First-principles data

Within PBE, trigonal Mg₃SSe₂ (P3m1) (-0.5% uniaxial strain along [11-20]) is found to have a volume per atom of 26 Å³/atom.
Within PET-OMat-S (machine-learned potential), orthorhombic AgCu₂Al₃ intermetallic (Fmm2) (-0.8% biaxial strain in the (001) plane) is found to have a volume per atom of 15 Å³/atom.
hexagonal NbCrAlC (niobium chromium aluminum carbide) (P-6m2) (+0.8% biaxial strain in the (11-20) plane) was studied in optB88-vdW, where its volume per atom equals 13 Å³/atom.
Within PBEsol, tetragonal CaAg₂O₂ (calcium silver oxide) (I4₁/amd) is found to have a volume per atom of 15 Å³/atom.
hexagonal CdAl₃ intermetallic (P-6m2) was studied in r2SCAN, where its volume per atom equals 18 Å³/atom.
Experiment gives Se (P3221) a volume of 27.26 Å³/atom (diffraction). Within PBE+D3(BJ), trigonal Se (P3₂21) is found to have a volume per atom of 24 Å³/atom.
In experiments on SnTe (Fm-3m), the volume is 31.55 Å³/atom (diffraction). rock-salt SnTe (Fm-3m) was studied in SCAN, where its volume per atom equals 32 Å³/atom.
Experiment gives Te (P3121) a volume of 34.00 Å³/atom (diffraction). trigonal Te was studied in PBE+D3(BJ), where its volume per atom equals 32 Å³/atom.
orthorhombic Pt₂In₃Al intermetallic (Cmmm) was studied in PBEsol, where its volume per atom equals 20 Å³/atom.
Within r2SCAN+rVV10, SnGeSe2 (Pmc21) is found to have a volume per atom of 25 Å³/atom.
rhombohedral Cr₂PCl (R3m) was studied in rev-vdW-DF2, where its volume per atom equals 19 Å³/atom.
Within LDA, rhombohedral Ga₂Al₃As₅ (gallium aluminum arsenide) (R3m) is found to have a volume per atom of 22 Å³/atom.
monoclinic Sc₂AlGa₃N₆ (scandium aluminum gallium nitride) (P2/m) was studied in PBEsol, where its volume per atom equals 10 Å³/atom.
Experimentally, TiSi2 (Fddd) has a volume of 14.14 Å³/atom (diffraction). Within PBEsol, tetragonal TiSi₂ (titanium silicide) (I4/mmm) is found to have a volume per atom of 14 Å³/atom.
rhombohedral Al₅P₃As₂ (R3m) (+1% uniaxial strain along [0001]) was studied in GFN1-xTB (tight binding), where its volume per atom equals 22 Å³/atom.
hexagonal CdLaPd intermetallic (P-62m) was studied in SevenNet-0 (machine-learned potential), where its volume per atom equals 24 Å³/atom.